DFT results

Pt2Ni2Cu2Al9 intermetallic [P3m1]; PBEsol; DOS within ~0.4 eV of EF 0.219 states/eV per atom
FeIrCo4 intermetallic [Pmmm]; HSEsol (remark: not the ground state); net spin moment 1.96 μ_B/atom
Mn2La2O3Se2 [I4/mmm], (100) surface plane, film thickness 4.0 Å; PBEsol+DMFT (remark: not the ground state); theoretical electronic band gap 2.31 eV [experiment: bulk Mn2La2O3Se2 (I4/mmm): optical gap = 1.38 eV (powder, absorption onset)]
Zr3HfSb2P2 [P3m1], (11-20) surface plane, film thickness 9.5 Å; HSEsol; WF 4.09 eV
TmSb [Fm-3m]; HSEsol; theoretical electronic band gap 0.00 eV
Ti2Pt3Zn [C2/m], (100) surface, 4.1 Å film; r2SCAN; nearest-neighbor distance averaged over all atoms 2.523 angstrom; film thickness t from the outermost nuclear positions 2.638 angstrom; shortest interatomic distance d_min 2.454 angstrom
lithium tin sulfide (Li2SnS3) [C2/c], neutral S self-interstitial (S_i), 24-atom host supercell, chemical potentials taken from the elemental phases; PBEsol; E_f 1.09 eV
argutite (germanium dioxide); r2SCAN; unit-cell parameter a 4.414 angstrom; lattice constant c 2.878 angstrom [experiment: a = 4.396 Å (298 K, X-ray powder diffraction)]
Pt2Pd6AsP [Cm]; PET-MAD-S 1.6 (machine-learned potential); isotropic aggregate VS 1.971 km/s; ΘD (elastic) 264.5 K
Sn6CGe5 [P1]; AM05; DOS within ~0.4 eV of EF 0.195 states/eV per atom
barium strontium copper oxide (Ba3SrCu4O8) [Cm]; PBEsol; formation energy -1.76 eV per atom
Pd5Cu7 intermetallic [C2/m], Pt at the Pd position (Pt_Pd) (next to 10 Cu and 2 Pd), 10% Pt-doped; r2SCAN; unit-cell parameter a 11.11 angstrom; lattice parameter b 3.717 angstrom; lattice constant c 8.407 angstrom; mean dopant-site bond length (CN = 12) 2.632 angstrom; ΔV/V (per-atom volumes) 0.196 %